Simulation summary

HSE06 hybrid DFT run on MnP-type PtGe (space group Pnma, no. 62), (001) in-plane biaxial strain of +3% finished: volume = 16.7 Å³ per atom [experimental value: unstrained PtGe (Pnma): volume 16.08 Å³/atom (diffraction)]
r²SCAN+SOC run on orthorhombic K2AgSb (space group Cmcm, no. 63), uniaxial strain ∥ [100]: -0.75% finished: volume = 34.0 Å³ per atom [experimental value: unstrained K2AgSb (C2221): volume 33.97 Å³/atom (diffraction)]
HISS run on monoclinic Pb4SSe2Te (space group C2/m, no. 12) finished: volume = 29.6 Å³ per atom
DFT-LDA run on rhombohedral ordered Sr0.5Ca0.5Br (space group R-3m, no. 166) finished: volume = 35.4 Å³ per atom
DFT (PBEsol) run on orthorhombic ordered Si0.5Ge0.5 (space group Imm2, no. 44) finished: volume = 21.3 Å³ per atom
DFT-LDA run on orthorhombic Ca2MgBiAs (space group Cmc21, no. 36) finished: volume = 26.0 Å³ per atom
PET-OMat-S (machine-learned potential) run on orthorhombic Na2InGaH4 (space group Amm2, no. 38), uniaxial strain ∥ [001]: +2.4% finished: volume = 17.1 Å³ per atom
LAK run on cubic Ti3AlB (space group Pm-3m, no. 221) finished: volume = 15.8 Å³ per atom
r2SCAN meta-GGA run on cubic MgTiAuPt (space group F-43m, no. 216) finished: volume = 16.4 Å³ per atom
BEEF-vdW run on orthorhombic ordered Sn0.6Ge0.4 (space group Imm2, no. 44) finished: volume = 32.2 Å³ per atom
optB86b-vdW run on TiW5Sb2 (space group P-4m2) finished: volume = 16.6 Å³ per atom
HSE06 hybrid DFT run on tetragonal SrAg2Ga2 (space group I4/mmm, no. 139) finished: volume = 22.4 Å³ per atom
r2SCAN meta-GGA run on tetragonal HfSnO4 (space group I-4m2, no. 119), (110) in-plane biaxial strain of +1.6% finished: volume = 14.0 Å³ per atom
HSE12s run on CaF2-type NiSi2 finished: volume = 12.9 Å³ per atom [experimental value: volume 13.17 Å³/atom (diffraction)]
r2SCAN meta-GGA run on trigonal GeSi2 (space group P-3m1, no. 164), (0001) in-plane biaxial strain of +1.5% finished: volume = 21.4 Å³ per atom
LAK run on Heusler ScNi2Sn finished: volume = 15.7 Å³ per atom [experimental value: volume 15.10 Å³/atom (diffraction)]
HSE06 hybrid DFT run on hexagonal TiNiGa (space group P-62m, no. 189), (10-10) in-plane biaxial strain of +0.5% finished: volume = 13.7 Å³ per atom [experimental value: unstrained TiNiGa (P-62m): volume 14.08 Å³/atom (diffraction)]
r2SCAN meta-GGA run on tetragonal InAl2N3 (space group I-4m2, no. 119) finished: volume = 12.0 Å³ per atom
rMS-RPBEl run on HgAs2 (space group Fmmm) finished: volume = 25.0 Å³ per atom
r2SCAN meta-GGA run on orthorhombic PbSiO4 (space group C2221, no. 20) finished: volume = 14.8 Å³ per atom
MACE-MPA-0 (machine-learned potential) run on triclinic Lu3CuO6 (space group P-1, no. 2), uniaxial strain ∥ [100]: +3% finished: volume = 12.5 Å³ per atom
r²SCAN+rVV10 run on C5H3ClN2O2 (space group P1), at 4 GPa finished: volume = 9.5 Å³ per atom [experimental value: C5H3ClN2O2 (P1) at ambient pressure: volume 11.50 Å³/atom (100 K, diffraction)]
PET-OMAD-S (machine-learned potential) run on trigonal In2Ga2PAs3 (space group P3m1, no. 156), uniaxial strain ∥ [0001]: +3.6% finished: volume = 25.3 Å³ per atom
SCAN run on rock-salt PbSe (space group Fm-3m, no. 225) finished: volume = 29.1 Å³ per atom [experimental value: volume 28.45 Å³/atom (120 K, diffraction)]